DFT results

crystal	space group	case	observed	functional	remark	result
BeHgS$_{2}$	P$\bar{4}$m2	-	-	DD-RSH-CAM	-	theoretical minimum direct band gap 2.288 eV
CsKPdC$_{2}$	P3m1	in the unit cell of RbKPdC$_{2}$	-	DFT-HSE06	-	theoretical band gap 2.66 eV
ε-Au$_{3}$In	-	-1% uniaxial strain parallel to [001]	unstrained Au3In (Pmmn): volume 17.98 Å³/atom (diffraction)	PET-MAD-S 1.6 (machine-learned potential)	-	atomic volume 18.6 Å³ per atom
Cs$_{4}$Mg$_{2}$SnSi	Amm2	-	-	DFT-PBEsol	-	heat of formation -0.07 eV atom⁻¹
IrSF	P3m1	-	-	r2SCAN+D3(BJ)	-	atomic volume 15.3 Å³ per atom
Rh$_{2}$Cu$_{3}$	R$\bar{3}$m	-	-	DFT-r2SCAN	without LO-TO splitting	highest optical phonon frequency at Γ 254 1/cm
Ga3AlN2Sb2	R3m	-	-	HISS	-	theoretical band gap 0.00 eV
HfCl$_{2}$IBr	Pc	-	-	GAM	doubtful: it includes the strain energy of another functional's geometry	heat of formation -1.40 eV atom⁻¹
ZnMg$_{3}$SeTe$_{3}$	Pmm2	-	-	AM05	-	heat of formation -0.76 eV atom⁻¹
TaWInC	P$\bar{6}$m2	-	-	rev-vdW-DF2	-	N(E) within ~0.2 eV of E$_{F}$ 0.448 states/eV per atom
SrPtGe$_{3}$	I4mm	-	-	DFT-PBEsol	-	N(E) within ~0.2 eV of E$_{F}$ 0.324 states/eV per atom
NbNi6Ga	P4/mmm	-	-	DFT (LDA)	doubtful: it includes the strain energy of another functional's geometry	heat of formation -0.36 eV atom⁻¹